DFT results

Compound  Symmetry  System  Functional  Remark  Result  measured
B2 MnZn  Pm-3m  -  DFT-r2SCAN  -  volume 14.1 Å³/atom  volume 14.47 Å³/atom (diffraction)
Lu2TeO6  Aea2  no spin  DFT-r2SCAN  -  volume 12.6 Å³/atom  -
LaAuSn intermetallic  P63mc  -  DFT-r2SCAN  -  volume 26.4 Å³/atom  -
Zn2GeN2  P21  -  DFT-r2SCAN  -  magnetic moment 0.00 μB/atom  -
Mn6Co5LiSi12N24  P1  -  DFT-r2SCAN  -  shear modulus 95 GPa; Young's modulus 245 GPa  -
cobalt tin fluoride (CoSnF7)  P42/mmc  -  r2SCAN+U+rVV10  -  volume 15.9 Å³/atom  -
lanthanum zinc sulfide (La2ZnS4)  Pnma  -  r2SCAN+rVV10  -  formation energy -2.02 eV/atom  -
ordered K0.75Li0.25Ge0.5Si0.5(0 0 1) surface  Pnma  -  DFT-r2SCAN  -  ionization potential 2.39 eV  -
lithium titanium tungsten nitride (LiTi2WN5)  Cm  without spin polarization  DFT-r2SCAN  -  density 6.28 g/cm³; cohesive energy 5.91 eV/atom  -
FeInIrS5  P-1  -  r2SCAN+rVV10  -  formation energy -0.54 eV/atom  -
ScAlCO  P63mc  (10-10) surface  DFT-r2SCAN  may be polar  surface energy 2.95 J/m2  -
Sn2ZnAu2Cu2Ni2Ba  P-6m2  -  DFT-r2SCAN  -  volume 18.2 Å³/atom  -